How well do first-principles methods describe SrGe4O9 (P321)?

Volume: calculated: r²SCAN 12.73 Å³/atom; HSEsol 12.44 Å³/atom; HSE 12.79 Å³/atom | expt.: 12.60 Å³/atom (293 K, diffraction)